Task: estimate the mBJ result for Sr2HfSnS6 (space group P-3m1).
Answer: hole conductivity effective mass (directional harmonic mean) 0.712 m₀

Task: estimate the DFT (PBE) result for HfZrTi2O8 (space group Pm) (+2% uniaxial strain along [001]).
Answer: calculated direct band gap 3.486 eV

Task: estimate the DFT (PBE) result for wurtzite GaAs.
Answer: volume 24 Å³ per atom
When GaAs (F-43m) is measured, the volume is 22.59 Å³/atom (diffraction).

Task: estimate the DFT (PBE) result for Sn3GeO8 (space group Cmmm).
Answer: energy relative to the Immm ordering -4.169 meV/atom

Q: What does GLLB-SC give for Hf3Ge3N8 (space group C2)?
A: The effective mass of electrons is 0.55 m₀.

Q: What does DFT-LDA give for a sheet of WAsBr (+0.5% biaxial strain in its plane) (remark: doubtful)?
A: The near-Fermi-level density of states (DOS, window half-width ≈ 0.2 eV) is 0.249 states/eV per atom.

Q: What does DFT (PBEsol) give for Ba3ZrSn2O9 (space group P-3m1)?
A: The calculated direct band gap is 2.945 eV.

Task: estimate the DFT (PBE) result for PtNi3Si4 (space group R3) (-4.5% biaxial strain in the (0001) plane).
Answer: relative change in the (0001) interplanar spacing 6.712 %

Task: estimate the DFT (PBE) result for Zn4S3O (space group Cm).
Answer: calculated bandgap 0.8 eV

Task: estimate the DFT (PBEsol) result for TiTaW2Mo4 (space group R-3m).
Answer: formation energy per atom -0.1 eV atom⁻¹

Q: What does GLLB-SC give for InGa3O6 (space group Cm) (-2% uniaxial strain along [100])?
A: The calculated direct band gap is 3.847 eV.
As measured, In0.5Ga1.5O3 (alloy, monoclinic beta-Ga2O3 type (dominant), C2/m) has a band gap of 4.55 eV (film).

Task: estimate the DFT (PBE) result for gamma-CuBr (+2% biaxial strain in the (111) plane, other dimensions held) (remark: doubtful).
Answer: average of the two in-plane principal stresses (tension taken as positive) 1.879 GPa

Q: What does r2SCAN meta-GGA give for TaW (space group Cmmm) (-1.5% uniaxial strain along [010])?
A: The distance from tungsten to the furthest atom in its first coordination sphere is 2.796 Å and the average transverse strain is 0.558 %.

Task: estimate the DFT (PBE) result for ScBi2AlO6 (space group R3) (remark: doubtful).
Answer: hole conductivity effective mass (directional harmonic mean) 1.076 m₀

Q: What does SevenNet-0 (machine-learned potential) give for Ba2SiN2Cl2 (space group C2/m)?
A: The formation energy per atom is -1.4 eV atom⁻¹.

Task: estimate the DFT (PBEsol) result for TiZr2NbSi4 (space group Pmm2).
Answer: formation energy per atom -0.6 eV atom⁻¹

Q: What does DFT (PBE) give for In2AlP3 (space group P3m1) (+2% biaxial strain in the (11-20) plane, other dimensions held) (remark: doubtful)?
A: The static relative permittivity is 14.

Q: What does MACE-MPA-0 (machine-learned potential) give for CaMnOS (space group Pmmm) (remark: without LO-TO splitting)?
A: The ω_max(Γ) is 391 1/cm.

Task: estimate the rev-vdW-DF2 result for W4S3Se2Te3 (space group Pm) (-1.5% biaxial strain in the (001) plane).
Answer: energy relative to the unstrained structure 6.905 meV/atom and average of the two in-plane principal stresses (tension taken as positive) -3.218 GPa

Q: What does DFT-LDA give for Cr5Te8 (space group C2/m) (-1% biaxial strain in the (001) plane)?
A: The spin polarization near the Fermi level is 13.08 %, the largest on-site spin moment is 2.590 μ_B, the energy relative to the unstrained structure is 1.613 meV/atom and the average of the two in-plane principal stresses (tension taken as positive) is -1.157 GPa.

Q: What does optB88-vdW give for NaPbAs (space group P42/mmc)?
A: The calculated bandgap is 0.0 eV.

Q: What does PW91 give for low quartz (SiO2) (+2.4% biaxial strain in the (0001) plane)?
A: The energy relative to the unstrained structure is 3.445 meV/atom and the average of the two in-plane principal stresses (tension taken as positive) is 1.704 GPa.

Q: What does PET-MAD-S 1.6 (machine-learned potential) give for InGaAl2P3As (space group Amm2) (Amm2 order with 50% unlike pairs)?
A: The volume is 22 Å³ per atom.

Q: What does DFT (PBE) give for YScPb (space group I4/mmm)?
A: The cell parameter a is 4.494 Å, the c lattice constant is 16.35 Å, the crystallographic density Dx is 6.860 g/cm3, the nearest-neighbor distance averaged over all atoms is 3.145 Å, the minimum first-shell coordination distance d_min of Y is 3.196 Å and the distance from yttrium to the furthest atom in its first coordination sphere is 3.602 Å.